Simulation summary

tetragonal Cu4S3O [I-42m, No. 121], pressurized to 7.5 GPa | DFT (r2SCAN) | lowest zone-center optical phonon frequency (negative if imaginary): 87.91 cm^-1
tetragonal CuHg2InSe4 (copper mercury indium selenide) [I-4, No. 82] | DFT-PBEsol | lowest zone-center optical phonon frequency (negative if imaginary): 29.13 cm^-1
trigonal Pt-Cd compound Pt2Cd [P-3m1, No. 164], lattice fixed to that of Pt2Ag | DFT (r2SCAN) | room-temperature resistivity: 5.3 uOhm cm
hexagonal Li2Be2PAs [P-6m2, No. 187] | DFT (r2SCAN) | average electron effective mass: 0.31 m_0
tetragonal Sc-Ru-Pd compound Sc2RuPd [P4/mmm, No. 123] | MACE-MPA-0 (machine-learned potential) | elastic constant C44: 48.61 GPa | ν_VRH: 0.310 | speed of sound (longitudinal, polycrystalline): 5.310 km s⁻¹ | transverse acoustic velocity vT in polycrystalline form: 2.785 km s⁻¹ | Debye temperature ΘD from the average sound velocity: 359.0 K
2H-WTe2 [P63/mmc], -1.6% uniaxial strain along [0001] | rVV10 | calculated smallest direct gap: 0.874 eV
orthorhombic Nb-Au compound Nb2Au3 [Immm, No. 71] | DFT-PBEsol (remark: without LO-TO splitting) | highest Γ-point phonon frequency: 196 cm^-1
tetragonal MgCu2SiS4 [I-42m, No. 121], +2.25% biaxial strain parallel to (001) | hybrid DFT (HSE06) | calculated smallest direct gap: 2.857 eV; vs measured: unstrained MgCu2SiS4 (Pmn21): band gap 3.2 eV (powder, UV/Vis/NIR diffuse reflectance)
orthorhombic In6Sb2SeS3 [Amm2, No. 38] | DFT (r2SCAN) | mean S–neighbor distance (6 nearest neighbors): 2.896 Å
InGaAl4As6 [P3m1] | PET-MAD-S 1.6 (machine-learned potential) | lowest zone-center optical phonon frequency (negative if imaginary): 36.32 cm^-1 | average lattice thermal conductivity at 300 K: 26.49 W m⁻¹ K⁻¹ | κL perpendicular to c at 300 K: 32.78 W m⁻¹ K⁻¹ | c-axis component of the lattice thermal conductivity tensor at 300 K: 13.89 W m⁻¹ K⁻¹ | isotropic average of the lattice thermal conductivity tensor at 300 K in the absence of isotopic disorder: 26.70 W m⁻¹ K⁻¹
high-temperature hexagonal barium aluminum oxide, +1.8% shear, axes [1-100] and [0001] | r2SCAN+D3(BJ)-ATM (remark: without LO-TO splitting) | highest Γ-point phonon frequency: 974 cm^-1
trigonal SrCaNI [P-3m1, No. 164], -1.5% biaxial strain parallel to (0001) | AM05 | calculated E_gap: 2.13 eV
orthorhombic Ge3Si7 [Imm2, No. 44], lattice fixed to that of Sn3Si7 | hybrid DFT (HSE06) | calculated smallest direct gap: 1.150 eV
orthorhombic Zr2SnGeO8 [Cmmm, No. 65] | evGW0@r2SCAN | calculated smallest direct gap: 3.719 eV
alpha-plumbic oxide [Pbcn, No. 60], +1% axial strain along [100] at fixed cross-section | HSE12+SOC | calculated smallest direct gap: 0.769 eV | strain energy Es: 0.893 meV per atom | uniaxial stress σ (positive in tension): 2.142 GPa
CuO2F6 [P-1], at 1 GPa | DFT (LDA) | electronic density of states near the Fermi level (within about 0.2 eV): 0.699 states/eV per atom | maximum local spin moment: 0.000 μ_B
γ′-trinickel aluminide [Pm-3m, No. 221], +1.6% biaxial strain parallel to (001) | AM05 | calculated E_gap: 0.00 eV; vs measured: unstrained Ni3Al (Cu3Au type, Pm-3m): band gap 0 eV (a metal, no gap)
cubic Sr-Ba-Ag-Bi compound SrBaAgBi [F-43m, No. 216], lattice fixed to that of SrCaAgBi | DFT (LDA) | calculated E_gap: 0.00 eV
monoclinic AgBiO2 (silver bismuth oxide) [C2/m, No. 12] | DFT (r2SCAN) | V/N: 18.5 Å^3/atom
AlCo2Ni [P4/mmm] | WC (remark: doubtful: it includes the strain energy of another functional's geometry) | formation energy: -0.26 eV/atom
rhombohedral Y-Ir-Cu compound Y2Ir3Cu [R-3m, No. 166] | DFT-PBEsol | room-temperature resistivity: 37.5 uOhm cm
tetragonal barium diazenide (BaN2) [I4/mmm, No. 139] | rVV10 | ρ0λ within the basal plane: 15.40 10⁻¹⁶ Ω m² | c-axis resistivity–mean free path product: 7.340 10⁻¹⁶ Ω m²
rhombohedral Zn3MoO6 (zinc molybdenum oxide) [R3, No. 146], -1% biaxial strain parallel to (0001) | PET-MAD-S 1.6 (machine-learned potential) | V/N: 10.6 Å^3/atom
trigonal InSbCl6 [P312, No. 149] | r2SCAN+D3(BJ) (remark: without LO-TO splitting) | highest Γ-point phonon frequency: 265 cm^-1